| formula | space group | case | functional | result | measured |
|---|---|---|---|---|---|
| Mg3FeSi2O8 | Pmc21 | +2% biaxial strain in the (001) plane | PBEsol0 | calculated E_g 4.21 eV | - |
| MoReSSe3 | P3m1 | at 4 GPa | DFT-LDA | near-Fermi-level density of states (DOS, window half-width ≈ 0.2 eV) 0.473 states/eV per atom | - |
| AlIn3O6 | R3 | biaxially strained by +1% in the (11-20) plane | r²SCAN | unit-cell edge length c 14.22 Å; density 6.635 g/cm3; average distance from each atom to its closest neighbor 1.998 Å; minimum distance from In to its nearest neighbors 2.107 Å; maximum first-shell bond length around indium 2.304 Å; ε_zz (z normal to the (11-20) plane) -0.813 % | - |
| In6PAs5 | Pm | shear strain of +3% between the [001] and [100] directions | GGA-PBEsol | strain-induced change in total energy 1.786 meV/atom; shear stress component 0.695 GPa | - |
| hexagonal close-packed osmium | - | +2% [11-20] uniaxial strain | r²SCAN | softest optical mode frequency at q = 0 (negative if unstable) 164.3 1/cm | - |
| hexagonal trilithium phosphide | - | +1% (11-20) biaxial strain, out-of-plane dimension fixed | GGA-PBE | average distance from each atom to its closest neighbor 2.502 Å; minimum distance from Li to its nearest neighbors 2.460 Å; maximum first-shell bond length around lithium 2.794 Å | - |
| VTl5O5 | C2/m | - | PBE+U | magnetic moment 0.00 Bohr magnetons per atom | - |
| TaSiC2 | P63mc | - | r²SCAN | formation energy per atom -0.01 eV per atom | - |
| WN | P63mc | - | PET-MAD-S 1.6 (machine-learned potential) | arithmetic mean of the Voigt and Reuss shear moduli 81.76 GPa; VRH Young's modulus 222.1 GPa; C11 342.2 GPa; C12 130.2 GPa; C13 260.9 GPa; C33 609.6 GPa | WN (phase not stated): Young's modulus = 390 GPa (single crystal) |
| CrTaS4 | P-6m2 | - | rev-vdW-DF2 | average volume per atom 17.7 Å³/atom | - |
| IrTiSr2S6 | I4/m | - | MACE-MPA-0 (machine-learned potential) | C44 23.71 GPa; Poisson's ratio (Hill) 0.334; longitudinal wave velocity of the polycrystalline aggregate 4.984 km/s; v_t (polycrystal) 2.487 km/s; Debye temperature derived from elastic moduli 300.9 K | - |
| TiO2 | P3121 | - | PBE+U | average volume per atom 20.3 Å³/atom | TiO2 (P42/mnm): volume = 10.39 Å³/atom (diffraction) |